First-principles data

| compound | symmetry | system | measured | functional | result |
|---|---|---|---|---|---|
| Ta4ZrFe5 | P4/mmm | at 6 GPa | - | WC | average DOS within approximately ±0.2 eV of the Fermi level 0.733 states/eV per atom; spin polarization ratio near the Fermi energy 65.46 %; maximum local spin moment 1.088 μB |
| molybdenum digermanide | P6₂22, #180 | keeping the TaGe₂ lattice | - | PBEsol+DMFT | largest paramagnetic-state d-shell local moment at long times 0.119 μB; instantaneous d-shell moment (maximum over sites) 1.751 μB; mass enhancement m*/m 1.097 |
| Sn3SiC | Ima2 | - | - | DFT-r2SCAN | cell parameter a 2.946 Å; lattice parameter b 5.699 Å; c 24.53 Å; ρ 6.391 g/cm3; mean nearest-neighbour (NN) spacing 2.333 Å; distance from carbon to the closest atom in its first coordination shell 1.678 Å |
| Ca1 Cu6 Ge2 | P4/mmm, #123 | - | - | DFT-HSE06 | calculated band gap 0.00 eV |
| Al1 Br4 Ga3 S4 | Cm, #8 | keeping the AlGa₃S₄I₄ lattice | - | evGW@r2SCAN | calculated smallest direct gap 5.343 eV |
| Sb2 Sc3 Se1 | Immm, #71 | - | - | HSE12s+SOC | average DOS within approximately ±0.2 eV of the Fermi level 0.283 states/eV per atom |
| O6 Pb2 Sn1 Zr1 | Pmm2, #25 | (001) in-plane biaxial strain of +2% | - | evGW@r2SCAN | calculated smallest direct gap 3.971 eV |
| PdTe | Fm-3m | - | PdTe (P63/mmc): band gap = 0 eV (a metal, no gap) | DFT (LDA) | calculated band gap 0.00 eV |
| Cr3 Sn1 | Pm3̄n, #223 | - | - | DFT (LDA) | νH 0.325; longitudinal sound velocity vl (polycrystalline) 6.344 km s⁻¹; transverse wave speed cT in a polycrystalline solid 3.228 km s⁻¹; Debye temperature ΘD from the average sound velocity 458.9 K |
| Mg1 O2 Zn1 | I4̄2d, #122 | (001) in-plane biaxial strain of +0.75% | Mg1 O2 Zn1 (alloy, P63mc): band gap = 4.5 eV (film) | DD-RSH-CAM | calculated band gap 5.30 eV |
| Al5 P4 Sb1 | R3m, #160 | - | - | AM05 | average DOS within approximately ±0.2 eV of the Fermi level 0.041 states/eV per atom |
| Ge4 Si3 Sn3 | Imm2, #44 | - | - | DFT-HSE06 | calculated smallest direct gap 0.675 eV |